DFT results

Within DFT (r2SCAN), Ta2V3C4(31-2) surface in C2/m is found to have a surface energy σ of 1.75 J/m^2. Within DFT (r2SCAN), Bi2CuO4 in P4/ncc is found to have an atomic volume of 15.1 Å³ per atom. In experiments on Bi2CuO4 (P4/ncc), the volume is 15.03 Å³/atom (290 K, diffraction). Al2AsP in I-42d was studied in diffusion Monte Carlo on cohesion (with LDA's fixed nodes, against r2SCAN+rVV10), where its cohesive energy correction ΔE_coh from diffusion quantum Monte Carlo equals -0.16 eV per atom. SiPN3 in P2_1 was studied in hybrid DFT (HSE06), where its calculated Eg equals 5.85 eV. Within DFT (r2SCAN), Cu4MnS4 in P-43m is found to have an atomic volume of 17.0 Å³ per atom. Within DFT (r2SCAN), ThOs2B2 in Fddd is found to have a rigidity modulus of 63 GPa and a Young's modulus of 173 GPa. Within r2SCAN+D4, Bi2GeTe4 in R-3m is found to have an atomic volume of 32.8 Å³ per atom. When it is measured, the volume is 29.61 Å³/atom (diffraction). La2Mn3ZnGe4 in P-4m2 was studied in DFT (r2SCAN), where its magnetization M equals 0.00 μB/atom. Within hybrid DFT (HSE06), HfV2O6 in Pbcn is found to have a calculated Eg of 2.17 eV. Within hybrid DFT (HSE06), Rb3Ca2Cl7 in I4/mmm is found to have a calculated min. direct gap of 6.42 eV. Ti2SnO6 in P2_1/c was studied in DFT (r2SCAN), where its atomic volume equals 11.0 Å³ per atom. alpha-NaVO2 was studied in DFT (r2SCAN) (remark: the magnetic order is undecided), where its magnetization M equals 0.00 μB/atom. Within r2SCAN+rVV10, C4H4N2 in Pnnm is found to have a formation energy from the elements of 0.06 eV per atom. K-struvite (KMgPO4·6H2O) was studied in DFT (r2SCAN), where its formation energy from the elements equals -1.53 eV per atom. As measured, KMgPO4·6H2O (Pmn21) has a formation enthalpy of -3724.3 kJ/mol for KMgPO4(H2O)6 (298 K). Within DFT (r2SCAN), Sc4Pt7Ge6(110) surface in Im-3m is found to have a surface energy σ of 1.36 J/m^2. Within DFT (r2SCAN), Ni2TiO4 (nickel orthotitanate) in Fd-3m (remark: the magnetic order is undecided) is found to have a magnetization M of 0.57 μB/atom. Within DFT (r2SCAN), ZnGaAlS4 in I-4 is found to have a crystallographic density Dx of 3.29 g/cm3, a signed distance to the hull of all other phases (positive above) of 3 meV atom⁻¹ and an atomization energy per atom of 3.86 eV per atom. Within hybrid DFT (HSE06), Mn2Ti3Sn(PO4)6 in R3 is found to have an atomic volume of 12.6 Å³ per atom. φ-Mn3Al10 (no spin) was studied in DFT (r2SCAN), where its formation energy from the elements equals -0.14 eV per atom. Within hybrid DFT (HSE06), Sr3Al2N4 in Pnna is found to have a calculated Eg of 3.01 eV. Within DFT (r2SCAN), Mn3Fe in Immm is found to have a crystallographic density Dx of 7.28 g/cm3, a signed distance to the hull of all other phases (positive above) of 47 meV atom⁻¹, an atomization energy per atom of 3.54 eV per atom and a DOS(EF) of 0.75 per eV per atom. Within r2SCAN+rVV10, CuSbAs2 in I-42d is found to have a calculated Eg of 0.00 eV. Within G0W0 from r2SCAN, KLi2As in Pmmn is found to have a calculated difference between the direct and fundamental G0W0 band gaps without excitonic effects of 0.00 eV. VAs2 (vanadium diarsenide) in C2/m was studied in DFT (r2SCAN), where its bulk elastic modulus equals 130 GPa.